Bi8Se9 (R-3m): theory against experiment

Lattice constant a. Experiment gives 4.222 Å (powder X-ray diffraction) and 4.16 Å. Calculations give 4.189 Å with r²SCAN+D3(BJ).

Lattice constant c. Measurements give 97.4 Å (single crystal) and 97.1 Å. Calculations give 99.91 Å with r²SCAN+D3(BJ).

Formation energy. In the lab it is -500 kJ/mol, or -0.305 eV/atom (formation enthalpy, powder, 298 K, EMF of concentration cells). Calculations give -0.322 eV/atom with rev-vdW-DF2, -0.384 eV/atom with r²SCAN+D3(BJ), -0.337 eV/atom with rVV10, -0.359 eV/atom with SevenNet-l3i5+D3(BJ) (machine-learned potential), -0.383 eV/atom with r²SCAN+rVV10 and -0.384 eV/atom with r²SCAN+D4.